First-principles data

Q: What does r2SCAN+SOC give for Hf3Ru4Al (Pmmm)?
A: The volume is 16.0 Å³ per atom.

Q: What does DFT-r2SCAN give for SrCaSe3S (Aem2)?
A: The hole mass (harmonic mean over directions) is 0.459 m_e, the shear modulus (Hill average) is 29.27 GPa, the Young's modulus (Hill average) is 73.38 GPa, the energy of mixing from SrCaSe4 and SrCaS4 in the P4/nbm structure is 13.15 meV/atom, the Poisson's ratio (Hill average) is 0.254 and the longitudinal speed of sound in a polycrystal is 4.520 km/s.

Q: What does PBEsol+U give for the point defect Zn_Ta in LiNbO3-type lithium tantalate (1 in 8)?
A: The theoretical widest gap near the Fermi level is 2.981 eV and the theoretical gap between filled and empty levels is 0.000 eV.
In experiments on undoped LiTaO3 (R3c), the band gap is 4.8 eV (powder, UV-vis diffuse reflectance).

Task: estimate the PET-OMat-S (machine-learned potential) result for TiRhPtCu (P-1).
Answer: bulk modulus 202 GPa